Computed values

Crystal  Symmetry  System  Functional  Remark  Result  lab value
GaAl3P3Sb  Amm2  -  BEEF-vdW  -  bulk modulus K 70 GPa  -
Ta6Zn2AlIn3  I4mm  -  HSE06  -  density of electronic states g(E) within roughly 0.4 eV on either side of the Fermi level 0.310 states/eV per atom  -
strontium indate (SrIn2O4)  P21/m  -  WC  doubtful: it includes the strain energy of another functional's geometry  formation energy from the elements -1.99 eV/atom  -
MgHg4STe4  I-4m2  +1.5% biaxial strain in the (001) plane  r2SCAN  -  atomic volume 33.4 Å³/atom  -
CaInAlGe2  P3m1  -  r2SCAN  -  formation energy from the elements -0.39 eV/atom  -
SrMg2O3  Immm  -  optB86b-vdW  -  formation energy from the elements -2.92 eV/atom  -
TlSiS3  P-31m  -  LDA  -  bulk modulus K 37 GPa  -
CrB-type niobium monoboride  -  -  HSE06  -  atomic volume 11.3 Å³/atom  volume = 11.39 Å³/atom (diffraction)
CdZn3SeTe3  R3m  -  r2SCAN  -  m_e* 0.11 m_e  -
Fe2BiSbO8  Immm  -  r2SCAN+rVV10  -  largest on-site spin moment 4.043 Bohr magnetons  -
strontium metavanadate (SrV2O6)  C2/m  +1.6% biaxial strain in the (010) plane  CHGNet 0.3.0+D3(BJ) (machine-learned potential)  -  atomic volume 13.5 Å³/atom  unstrained SrV2O6 (Pnma): volume = 12.49 Å³/atom (diffraction)
Co3NiGa4Ge4  I-42m  -  PBEsol  not the ground state  magnetization M 0.11 Bohr magnetons per atom  -
Ag2HgGeTe3S  Cm  -  PBEsol  -  formation energy from the elements -0.09 eV/atom  -
bcc molybdenum  -  -0.8% biaxial strain in the (110) plane  r2SCAN  -  room-temperature resistivity 5.2 μΩ cm  unstrained Mo (bcc, Im-3m): resistivity = 5.2 μΩ cm (273 K)
SnGeSi  P3m1  +2% biaxial strain in the (0001) plane, other dimensions held  r2SCAN  without LO-TO splitting  highest-frequency Γ mode without LO–TO splitting 443 cm-1  -
CsRbCaClI3  Imm2  -  WC  -  computed E_g^dir 3.876 eV  -